Computed values

Crystal & Space group & Case & experimental value & Method & Remark & Volume per atom [Å3/atom] \\
\hline
hexagonal Co₂AgAu & #187 & +2.25% uniaxial strain along [1-100] & - & MACE-MPA-0 (machine-learned potential) & - & 15 \\
w-BN & - & +1% biaxial strain in the (11-20) plane & unstrained BN (F-43m): volume 5.91 Å³/atom (diffraction) & PET-OMat-S (machine-learned potential) & - & 6 \\
10H-ZnS & #186 & +3% biaxial strain in the (10-10) plane & unstrained ZnS (10-layer polytype, P63mc): volume 19.76 Å³/atom (diffraction) & PBE & - & 21 \\
Al3V3N8 & P-6 & - & - & PET-OMat-S (machine-learned potential) & - & 13 \\
Ti3Mo3Al2C4 & P-3m1 & - & - & r²SCAN & - & 12 \\
orthorhombic Hg₄GaVO₈ & #22 & - & - & PET-OMAD-S+D3(BJ) (machine-learned potential) & - & 14 \\
tetragonal Ti₂CN & #123 & - & - & PET-OMat-S (machine-learned potential) & - & 10 \\
orthorhombic Fe₂PtPd & #65 & at 8 GPa & - & EAM (force field) & - & 12 \\
NbP & P-6m2 & -1.5% biaxial strain in the (10-10) plane & - & optB88-vdW & - & 16 \\
orthorhombic ordered Li₂Ge₀.₅Si₀.₅P₂ & #38 & - & - & SevenNet-l3i5 (machine-learned potential) & doubtful: it relaxed to a cell whose proportions differ from the given one's by over 8% & 18 \\
HfZr2SiO8 & P-4m2 & - & - & PBE & - & 11 \\
cinnabar-type CdTe & - & - & CdTe (F-43m): volume 34.01 Å³/atom (diffraction) & MACE-MPA-0 (machine-learned potential) & - & 32 \\
trigonal W₃TaS₂Se₆ & #156 & - & - & PBE+D3(BJ) & - & 20 \\
orthorhombic Na₆CS & #47 & at 4.5 GPa & - & PBEsol & - & 22 \\
monoclinic ordered Ge₀.₄Si₀.₆O₂ & #5 & -0.5% biaxial strain in the (001) plane & - & PBE & - & 22 \\
hexagonal Hf₃Sn₃N₈ & #174 & - & - & r²SCAN & - & 17 \\